Computed values

PBE0 gives half-Heusler TiNiGe in F-43m a V/N of 15 Å³/atom.
r²SCAN predicts that Y5Ge4 in C2/m has a V/N of 24 Å³/atom. Experimentally, Y5Ge4 (Pnma) has a volume of 24.04 Å³/atom (298 K, diffraction).
GGA-PBEsol predicts that ZrTiN in Pmmn has a V/N of 14 Å³/atom.
SevenNet-0 (machine-learned potential) gives Cd4TeSe3 in P-43m a V/N of 31 Å³/atom.
PET-MAD-S 1.6 (machine-learned potential) predicts that MgHg2S3 in Cm has a V/N of 25 Å³/atom.
r²SCAN gives Co2Ni3PtSi6 in Pm a V/N of 12 Å³/atom.
GGA-PBEsol predicts that CoPSe in Pca21 has a V/N of 14 Å³/atom.
GGA-PBEsol gives B2 YRh in Pm-3m a V/N of 19 Å³/atom. Experiment gives it a volume of 19.77 Å³/atom (diffraction).